Within HSE, CdZnTe2 (Pmm2) is found to have an atomic volume of 32 A^3/atom.
Within r²SCAN, Pd10AlGaAs2 (I4/mmm) is found to have an atomic volume of 15 A^3/atom.
monoclinic AgBr6K2Mn (C2/m) (spins alternating (110) planes) was studied in GGA-PBEsol, where its atomic volume equals 29 A^3/atom.
orthorhombic Ag2CaGeS2Se2 (Fmm2) was studied in HSE, where its atomic volume equals 26 A^3/atom.
Within r2SCAN+D3(BJ), 1T-PdSe2 (P-3m1) (started as octahedral (1T)) is found to have an atomic volume of 20 A^3/atom. Experiment gives PdSe2 (Pbca) a volume of 21.20 Å³/atom (diffraction).
cubic Al2O7Si2 (Fd-3m) was studied in r²SCAN, where its atomic volume equals 8 A^3/atom.
Within rev-vdW-DF2, orthorhombic LuSe5 (Cmcm) (+1.5% biaxial strain in the (010) plane) is found to have an atomic volume of 27 A^3/atom.
Within rev-vdW-DF2, BaP2O4H4 (Ccce) is found to have an atomic volume of 13 A^3/atom. Experiment gives BaP2O4H4 (Ccce) a volume of 13.64 Å³/atom (296 K, diffraction).